Computed values

Compound & Space group & System & Method & Remark & Average volume per atom [Å3/atom] & observed \\
\hline
InBSbAs & No. 25 & - & r²SCAN & - & 23 & - \\
cubic GaSb & - & biaxially strained by -0.8% in the (001) plane & PET-OMAD-S (machine-learned potential) & - & 28 & - \\
Ga$_2$GeSe$_5$ & No. 63 & - & SevenNet-l3i5 (machine-learned potential) & - & 29 & - \\
Rb$_2$CaF$_2$I$_2$ & No. 139 & - & PET-MAD-S 1.6 (machine-learned potential) & - & 29 & - \\
Ti2Mo2Ru & I4/mmm & +2.4% uniaxial strain along [100] & mBEEF & - & 15 & - \\
PbZrO$_3$ & No. 11 & - & AM05 & - & 14 & PbZrO3 (Pbam): volume = 14.25 Å³/atom (300 K, diffraction) \\
CaZrN$_2$ & No. 129 & - & MACE-MPA-0 (machine-learned potential) & - & 16 & - \\
CrFe$_5$Zn$_2$ & No. 139 & - & r²SCAN & doubtful: it relaxed to a cell whose proportions differ from the given one's by over 8% & 12 & - \\
H$_4$NI phase III & - & - & SCAN+rVV10 & - & 13 & - \\
WHfSi$_3$C$_5$ & No. 156 & - & PET-OMat-S (machine-learned potential) & - & 12 & - \\
NbRuFeIn & No. 216 & biaxially strained by +1.5% in the (001) plane & r²SCAN & - & 15 & - \\
Mo$_3$GeSi$_5$ & No. 107 & biaxially strained by +2% in the (110) plane & GGA-PBEsol & - & 14 & - \\